cubic Ge3N4 (space group I-43d) was studied in SCAN, where its theoretical VBM–CBM gap equals 2.2 eV.

Ba3ZrSn2O9 (space group Cmmm) (-2.25% biaxial strain in the (001) plane) was studied in PBE0@PBE, where its theoretical VBM–CBM gap equals 4.6 eV.

hexagonal titanium germanide (Ti5Ge3) (space group P63/mcm) (-3% [1-100] uniaxial strain, lateral dimensions fixed) was studied in r²SCAN, where its theoretical VBM–CBM gap equals 0.0 eV. Experiment gives unstrained Ti5Ge3 (P63/mcm) a band gap of 0 eV (metallic, no gap).

Within GGA-PBE, trigonal Pt-Ni-Al compound PtNiAl3 (space group P3m1) ((0001) plane strained biaxially by +3%, remaining dimensions unchanged) is found to have a theoretical VBM–CBM gap of 0.0 eV.

Within optB88-vdW, orthorhombic ReMoS3Se (space group Pmm2) (-1.6% (010) biaxial strain) is found to have a theoretical VBM–CBM gap of 0.0 eV.

Within GW (G₀W₀@PBE), triclinic CHfSiO6 (space group P1) (+3% (100) biaxial strain) is found to have a theoretical VBM–CBM gap of 7.2 eV.

Within LDA, hexagonal WSeTe (space group P63mc) (uniaxial strain ε = +2% along [11-20]) is found to have a theoretical VBM–CBM gap of 0.6 eV.

trigonal ordered AlAs0.5Sb0.5 (space group P3m1) (uniaxial strain ε = +4.5% along [1-100]) was studied in WC, where its theoretical VBM–CBM gap equals 0.0 eV.

orthorhombic ordered In0.6Al0.4Sb (space group Imm2) was studied in GGA-PBE, where its theoretical VBM–CBM gap equals 0.4 eV.

Within BLYP, orthorhombic vanadium niobium oxide (VNbO4) (space group Pmma) is found to have a theoretical VBM–CBM gap of 0.0 eV.

Within HSE06@PBE, an atomically thin sheet of GeBiGaSe4 (at the lattice parameters of GeBiSbSe4) is found to have a theoretical VBM–CBM gap of 0.9 eV.

Within HSE06@PBE, Ga2TeSe (space group P-6m2) (-1% biaxial strain in the (0001) plane) is found to have a theoretical VBM–CBM gap of 1.0 eV. Experimentally, GaTe0.5Se0.5 (alloy, monoclinic, C2/m) has a band gap of 1.8 eV (nanostructure, photoluminescence).

KLaHf2O6 (space group Fm-3m) (at 3 GPa) was studied in HSE06@PBE, where its theoretical VBM–CBM gap equals 5.0 eV.

An atomically thin sheet of bismuth sulfide (Bi2S3) (biaxial in-plane strain ε = +2%) was studied in GGA-PBEsol, where its theoretical VBM–CBM gap equals 0.8 eV.

In4TeSeS2 (space group P3m1) was studied in HSE06@PBE, where its theoretical VBM–CBM gap equals 0.7 eV.

orthorhombic MgSiP2 (space group Pna21) was studied in HSE06@PBE, where its theoretical VBM–CBM gap equals 2.5 eV. Experimentally, MgSiP2 (chalcopyrite, I-42d) has a band gap of 2.34 eV (UV-vis-NIR transmittance).

Within PBE+D3(BJ), an atomically thin sheet of ordered In0.5Ga0.5S0.5Se0.5 (biaxial in-plane strain ε = +3%) is found to have a theoretical VBM–CBM gap of 1.2 eV.

Within PBEsol+D3(BJ), hexagonal AlBN2 (space group P-6m2) is found to have a theoretical VBM–CBM gap of 2.2 eV.

wurtzite GaAs (space group P63mc) was studied in GGA-PBEsol, where its theoretical VBM–CBM gap equals 0.4 eV. Measurements on GaAs (F-43m) find a band gap of 1.42 eV (300 K, bulk).

rhombohedral indium aluminum oxide (InAlO3) (space group R32) ((10-10) plane strained biaxially by +2%, remaining dimensions unchanged) was studied in HSE06@PBE, where its theoretical VBM–CBM gap equals 3.9 eV.

Within r²SCAN, monoclinic ordered Zr0.25Ti0.75MoSi2 (space group C2) (-2.25% [100] uniaxial strain, lateral dimensions fixed) is found to have a theoretical VBM–CBM gap of 0.0 eV.

Within LAK, trigonal tungsten carbide (W2C) (space group P-3m1) (at the lattice parameters of Ta2C) is found to have a theoretical VBM–CBM gap of 0.0 eV. When unstrained W2C (hexagonal) is measured, the band gap is 0 eV (a metal, no gap).

SnS (space group Pnma) (-2.4% biaxial strain in the (010) plane) was studied in GGA-PBE, where its theoretical VBM–CBM gap equals 0.6 eV. In experiments on unstrained SnS (orthorhombic, Pnma), the band gap is 1.1 eV (approximate).

LiNbO2 (space group P63/mmc) (+3% biaxial strain in the (0001) plane) was studied in GW (G₀W₀@PBEsol), where its theoretical VBM–CBM gap equals 2.1 eV.